Crystal	Symmetry	System	Functional	Remark	Result	expt.
Rh2NiCu2Al5	#12	-	SevenNet-0 (machine-learned potential)	-	lowest optical phonon at the zone centre (negative if imaginary) 79.59 cm⁻¹	-
GeSi5	#119	external pressure of 2 GPa	DFT-PBEsol	-	lowest optical phonon at the zone centre (negative if imaginary) 103.7 cm⁻¹	-
ordered Hf0.5Zr0.25Ti0.25S2	#10	ε_[010] = +4.5%, uniaxial	r2SCAN+rVV10	-	lowest optical phonon at the zone centre (negative if imaginary) -67.44 cm⁻¹	-
Fe4N	#221	-	DFT-PBEsol	-	lowest optical phonon at the zone centre (negative if imaginary) 141.8 cm⁻¹	-
TaNb6N7	#166	-	PET-MAD-S 1.6 (machine-learned potential)	-	lowest optical phonon at the zone centre (negative if imaginary) -65.23 cm⁻¹	-
ordered H2Mg0.5Zn0.5O2	#12	+1.5% strain along [010], no Poisson relaxation	PBE+D3(BJ)	-	lowest optical phonon at the zone centre (negative if imaginary) 141.5 cm⁻¹	-
CuPt-ordered InGaAs2	R3m	-	DFT-PBE	-	lowest optical phonon at the zone centre (negative if imaginary) 49.17 cm⁻¹	-
ordered AlP0.5As0.5	#8	-	PET-OMat-S (machine-learned potential)	-	lowest optical phonon at the zone centre (negative if imaginary) 68.33 cm⁻¹	-
CdHgZnS3	#156	-	DFT-PBE	-	lowest optical phonon at the zone centre (negative if imaginary) 29.95 cm⁻¹	-
MoSeTe	-	two-dimensional structure, uniaxially strained by +3% along a shortest lattice vector, transverse dimensions unchanged	PET-OMAD-S (machine-learned potential)	-	lowest optical phonon at the zone centre (negative if imaginary) 134.3 cm⁻¹	-
TaCrN2	#44	-	PET-OMat-S (machine-learned potential)	-	lowest optical phonon at the zone centre (negative if imaginary) 239.4 cm⁻¹	-
CuAu-ordered Ga0.5Al0.5N	-	ε_[001] = -3%, uniaxial	DFT-PBE	-	lowest optical phonon at the zone centre (negative if imaginary) 256.7 cm⁻¹; mean electronic relative permittivity 5.213	Ga0.5Al0.5N (alloy, P63mc): electronic permittivity = 4.4 (film, in the basal plane, infrared ellipsometry)
trigonal Te	P3121	-1% biaxial strain in the (0001) plane	PET-OMat-S (machine-learned potential)	-	lowest optical phonon at the zone centre (negative if imaginary) 78.11 cm⁻¹	-
HfSnO4	Cmmm	+1.6% biaxial strain in the (001) plane	CHGNet 0.3.0+D3(BJ) (machine-learned potential)	-	lowest optical phonon at the zone centre (negative if imaginary) 102.4 cm⁻¹	-
Mg4Bi2O9	#165	-	DFT-PBE	-	lowest optical phonon at the zone centre (negative if imaginary) 67.79 cm⁻¹	-
tetradymite-type Sb2SeTe2	#166	ε_[11-20] = +3%, uniaxial	PET-MAD-S 1.6+D3(BJ) (machine-learned potential)	-	lowest optical phonon at the zone centre (negative if imaginary) 41.72 cm⁻¹	-
PbZrO3	#38	-	DFT-PBE	-	lowest optical phonon at the zone centre (negative if imaginary) -64.80 cm⁻¹	-
cubic perovskite RbCdF3	-	in the CsCdF3 lattice	DFT-PBEsol	-	lowest optical phonon at the zone centre (negative if imaginary) 45.41 cm⁻¹; mean electronic relative permittivity 2.440	-
alpha-GeTe	R3m	-	DFT-PBE	-	lowest optical phonon at the zone centre (negative if imaginary) 88.72 cm⁻¹	-
ScI3O9	#173	-	DFT (r2SCAN)	doubtful: this method may have relaxed the cell to another structure than the given one	lowest optical phonon at the zone centre (negative if imaginary) 42.29 cm⁻¹; mean electronic relative permittivity 3.628	-
rock-salt TiN	#225	ε_[111] = -2.4%, uniaxial	MEAM (force field)	-	lowest optical phonon at the zone centre (negative if imaginary) 472.1 cm⁻¹	-
CsGeClI2	#123	-	DFT-PBEsol	-	lowest optical phonon at the zone centre (negative if imaginary) -133.0 cm⁻¹	-
PbTi2HfO6	#155	-	SevenNet-0 (machine-learned potential)	-	lowest optical phonon at the zone centre (negative if imaginary) -207.9 cm⁻¹	-
GaB2P3	#119	-	DFT-PBEsol	-	lowest optical phonon at the zone centre (negative if imaginary) 135.5 cm⁻¹	-